With PBE+D3(BJ), we obtain for a freestanding sheet of WMoS₂Se₂ (space group Cm, #8) (1-layer) a conduction-band effective mass of 0.49 m_e.
Calculations on the (100) facet of YAgTe₂ (space group P4̄2₁m, #113) (3.5 Å slab) with r²SCAN (remark: doubtful: it includes the strain energy of another functional's geometry) yield an E_surf of 0.6 J/m^2.
With PBE, we obtain for the (101̄0) facet of anti-NiAs-type NbN (7.8 Å slab) a mean nearest-neighbor separation of 2.157 Å, a distance between the top and bottom atomic planes of the slab of 6.457 Å and a minimum atomic pair distance r_min of 2.129 Å.
With PBE+SOC, we obtain for TaNbTe₈ (space group P422, #89) a calculated bandgap energy of 0.0 eV.
With HSEsol, we obtain for ZrTi₃O₈ (space group Cmmm, #65) a calculated largest spacing between adjacent energy levels near the Fermi level of 3.419 eV and a calculated HOMO-LUMO gap of 3.419 eV.
Calculations on Si substituting for N (site 1 of 2) in Ti4N4SO (space group Cm) (1 in 12) with PBE yield a substitutional energy of 1.9 eV.
Experiment gives ZrN (Fm-3m) a shear modulus of 153 GPa (rock salt, average shear modulus), a Young's modulus of 510 GPa (fcc), a C11 of 471 GPa (rock salt), a C12 of 88 GPa (295 K, neutron scattering) and a C44 of 138 GPa (rock salt). With r²SCAN, we obtain for rock-salt ZrN (space group Fm3̄m, #225) a near-Fermi-level density of states (DOS, window half-width ≈ 0.4 eV) of 0.326 states/eV per atom, a Voigt–Reuss–Hill shear modulus of 157.7 GPa, a Young's modulus (Voigt–Reuss–Hill average) of 394.6 GPa, an elastic stiffness coefficient c11 of 552.2 GPa, an elastic stiffness coefficient c12 of 120.0 GPa and an elastic stiffness coefficient c44 of 127.5 GPa.
With PBE, we obtain for a neutral Fe-on-As antisite in Li₂Fe₂PAs (space group P4mm, #99) (vs. pure elements, 24 atoms/cell) (remark: doubtful: it includes the strain energy of another functional's geometry) a formation energy E_f of 3.3 eV.
With WC, we obtain for the (11-20) surface of HgMg3S2Te2 (space group P3m1) (4.3 Å film) (remark: doubtful: it includes the strain energy of another functional's geometry) an E_surf of 0.3 J/m^2.
Calculations on CSi₃ (space group P3m1, #156) with RPBE yield a near-Fermi-level density of states (DOS, window half-width ≈ 0.2 eV) of 0.207 states/eV per atom and an average vF of 4.784 10⁵ m/s.
With PBE, we obtain for NiCoPtAl₃ (space group P4mm, #99) a unit-cell parameter a of 2.873 Å, a cell length c of 9.316 Å, a ρ_calc of 8.504 g/cm^3, a mean nearest-neighbor separation of 2.523 Å and a minimum atomic pair distance r_min of 2.476 Å.
Calculations on YCo4Ni (space group Cmmm) with MACE-MPA-0 (machine-learned potential) yield a formation energy from the elements of -0.1 eV per atom.